DFT results

Calculations on a (010)-oriented Y₆PSe₃S₂ surface (space group C2/m) (17.7 Å slab) with PBEsol yield a density of states within about 0.2 eV of the Fermi level of 0.435 states/eV per atom.
Calculations on substitutional I on the Br site (I_Br) (site 1 of 3) in K₂CuBr₃ (space group Pnma) (sublattice concentration 1/24) with PBEsol yield a substitution energy of 0.50 eV.
With PET-OMat-S (machine-learned potential), we obtain for Rb₂PdCl₃I (space group Amm2) a bulk modulus of 10 GPa.
Calculations on substitutional Si on the B site (Si_B) in Be₂H₄BNO₃F₂ (space group R3) (sublattice concentration 1/4) with r²SCAN-L yield a calculated gap between filled and empty levels of 2.333 eV.
With HSE06, we obtain for the (010) surface of CdHg2S3 (space group Cc) (18.6 Å film) an electron affinity of 4.83 eV.
With r²SCAN+rVV10, we obtain for a (110)-oriented IrNiSi surface (space group F4̄3m) (7.7 Å slab) a density of states within about 0.2 eV of the Fermi level of 0.588 states/eV per atom.
With LDA, we obtain for Co₆BSn₂ (space group Fm3̄m) a density of states within about 0.4 eV of the Fermi level of 1.143 states/eV per atom and a largest spin moment on one atom of 0.000 μB.
Calculations on substitutional In on the Zn site (In_Zn) (site 1 of 5) in CdZn₅SSe₅ (space group P3m1) (sublattice concentration 1/15) with LDA (remark: doubtful: it includes the strain energy of another functional's geometry) yield a substitution energy of 1.44 eV.
Calculations on a thin (112̄0)-oriented layer of ScCuO₂ (thickness ~10 Å, In replacing the outermost Sc atoms) with optPBE-vdW yield an ionization potential of 4.73 eV.
Calculations on ordered CdSe₀.₇₅S₀.₂₅ (space group Amm2) with HSE06 yield an energy of mixing from CdSe and CdS in the P42/mnm structure of 4.299 meV/atom.
Experimentally, CuI (F-43m) has a volume of 29.08 Å³/atom (diffraction). Calculations on marshite (copper iodide) with PBEsol yield a volume of 26.1 Å³/atom.
Calculations on Co₂HfSi₂ (space group I4/mmm) with LDA yield a density of states within about 0.4 eV of the Fermi level of 0.567 states/eV per atom.
With vdW-DF2, we obtain for a (110)-oriented CuSnBiTe₃ surface (space group P2₁/m) (7.7 Å slab) an ionization potential of 4.64 eV.
With PBEsol, we obtain for La₂Ag₄AlCdIn₂ (space group P4mm) a volume of 22.9 Å³/atom.
With optB88-vdW, we obtain for a neutral Ag vacancy (next to 7 Ag, 2 Au and 2 Sn) in Au3Ag7Sn (space group P3m1) (33-atom cell) a density of states within about 0.4 eV of the Fermi level of 0.291 states/eV per atom.
With HSE12s, we obtain for the (11-20) surface of BaSrNCl (space group R3m) (7.9 Å film) a calculated band gap of 1.52 eV.
With r²SCAN, we obtain for substitutional Mg on the Pt site (Mg_Pt) in L12 Pt₃Ag (space group Pm3̄m) (sublattice concentration 1/24) (remark: doubtful) a substitution energy of -1.71 eV.
Calculations on MnFe₂CoNi₂ (space group P4mm) with PBEsol yield a volume of 10.5 Å³/atom.
Calculations on a (112̄0)-oriented Ti₂Nb₂C₃N surface (space group R3̄m) (7.7 Å slab) with r²SCAN+SOC yield a work function of 3.62 eV.
With PBEsol, we obtain for substitutional Ca on the Y site (Ca_Y) (next to 12 Si) in Y₂RhSi₃ (space group P6₃/mmc) (sublattice concentration 1/8) a substitution energy of 1.14 eV.
In experiments on undoped MgSe (zinc blende, F-43m), the band gap is 4.05 eV (300 K). With DD-r²SCANH, we obtain for substitutional Si on the Se site (Si_Se) in B1 magnesium selenide (sublattice concentration 1/27) (remark: doubtful) a calculated widest gap near the Fermi level of 1.022 eV and a calculated gap between filled and empty levels of 1.022 eV.
With AM05, we obtain for substitutional Zr on the Ta site (Zr_Ta) in ScTaRuIr (space group F4̄3m) (sublattice concentration 1/8) a density of states within about 0.4 eV of the Fermi level of 0.809 states/eV per atom.
With HSE06, we obtain for a (001)-oriented rutile magnesium fluoride surface (13.8 Å slab) a surface energy of 1.01 J/m2.
Calculations on Hf substituting for Nb in TiTa6Nb2 (space group P-3m1) (1 in 8) with HSE06 yield a substitution energy of 0.50 eV.